DFT results

We ran r2SCAN+rVV10 on CsTaB$_{6}$O$_{12}$ (R$\bar{3}$, No. 148) and found that its E$_{form}$ is -2.70 eV per atom.
When WSe2, doped with 10^20.3 cm⁻³ Nb, grown at 1100 °C with anion share 0.8 is calculated with r2SCAN, the log10 of the hole concentration in cm⁻³ is 20.30, the E$_{A}$ − E$_{V}$ is 0.0823 eV and the supersaturation Δμ is -0.465 eV.
When a (001) slab of HfGeS (P4/nmm, No. 129) is calculated with r2SCAN+rVV10, the surface energy σ is 0.73 J/m².
When Mg$_{2}$Ga (I4/mmm, No. 139) is calculated with r²SCAN, the net magnetic moment μ is 0.00 μB/atom.
When Rb5GdO4 (Pmmn) is calculated with r²SCAN (remark: the magnetic order is undecided), the net magnetic moment μ is 0.70 μB/atom.
Experimentally, Na3ScF6 (P21/c) has a volume of 13.20 Å³/atom (diffraction). We ran r²SCAN on sodium hexafluoroscandate (Na$_{3}$ScF$_{6}$) (Fm$\bar{3}$m, No. 225) and found that its average volume per atom is 14.2 Å3/atom.
When LiHf$_{2}$Os$_{3}$Si$_{3}$ (Amm2, No. 38) is calculated with r²SCAN, the theoretical E$_{gap}$ is 0.00 eV.
When Li$_{3}$CuO$_{2}$ (Pn$\bar{3}$m, No. 224) is calculated with rev-vdW-DF2, the net magnetic moment μ is 0.00 μB/atom.
When SrMnF$_{6}$ (R$\bar{3}$m, No. 166) is calculated with a learned potential, on slabs that it relaxed and DFT didn't, the Wulff-averaged surface energy from slabs optimized by a machine learning interatomic potential without DFT relaxation is 0.39 J/m², the Wulff area fraction of the main facet family from slabs relaxed with a machine-learning potential but not with DFT is 74 %, the flatness of the equilibrium crystal shape from slabs relaxed with a machine-learning potential rather than DFT is 1, the elongation of the Wulff construction from slabs optimized with a machine learning interatomic potential but not with DFT is 1.83 and the Wulff shape sphericity (MLIP-relaxed slabs, no DFT relaxation) is 0.86.
When HfN on 2.83 nm HfO2 and 0.5 nm SiO2, cap plane with 1 Al, oxygen plane with 2 C and 1 N is calculated with PBE, the work of separation is 7.84 J/m².
We ran r²SCAN on a (100) slab of ZrIr$_{3}$Pt$_{2}$Al$_{2}$ (P4/mmm, No. 123) and found that its surface energy σ is 2.47 J/m².
We ran HSE06 on GaTeI (Pnnm, No. 58) and found that its theoretical minimum direct energy gap is 2.37 eV.
When RhIr$_{2}$Te$_{5}$Se (Cm, No. 8) is calculated with r²SCAN, the E$_{form}$ is -0.37 eV per atom.
We ran r2SCAN+rVV10 on GdBrCl (P63mc) and found that its ρ is 5.41 g/cc, its decomposition energy ΔE$_{d}$ (compound minus competing phases) is 4 meV per atom and its crystal binding energy relative to isolated atoms is 4.56 eV per atom.
We ran r²SCAN on CaZn$_{3}$C$_{2}$O$_{8}$ (P2$_{1}$/m, No. 11) and found that its average volume per atom is 10.2 Å3/atom.
We ran r²SCAN on SrMg$_{3}$SnSbF (P4/nmm, No. 129) and found that its net magnetic moment μ is 0.00 μB/atom.